Simulation summary

[PBEsol] hexagonal AlB2 (P6/mmm, No. 191): lattice constant a = 3.000 Å, unit-cell edge length c = 3.257 Å [experiment: a = 3.006, c = 3.254 Å (295 K, powder XRD)]
[r2SCAN] cubic UAgCu4 (F-43m, No. 216), point defect Ta_U, 1/4 substitution (remark: not the ground state; doubtful: the cells may be in different spin or electronic states, so their differences needn't come from the stated change): energy of substitution = 0.0 eV